Measurements on bulk HfN (Fm-3m) find a band gap of 0 eV (a metal, no gap). The (001) surface of rock-salt HfN (13.5 Å thick film) was studied in LDA (VWN), where its computed VBM–CBM gap equals 0.00 eV.
The (10-10) surface of C1 Ge1 Si2 (P6_3mc) (11.8 Å thick film) was studied in PBE+D3(BJ), where its computed VBM–CBM gap equals 0.00 eV.
The (010) surface of ordered TiSi0.5Ge0.5 (C2/m) (7.3 Å thick film) was studied in r²SCAN, where its computed VBM–CBM gap equals 0.00 eV.
Within vdW-DF-C09, the (0001) surface of 4H-Ge (P6_3/mmc) (H-capped slab of thickness 19.7 Å) is found to have a computed VBM–CBM gap of 0.16 eV.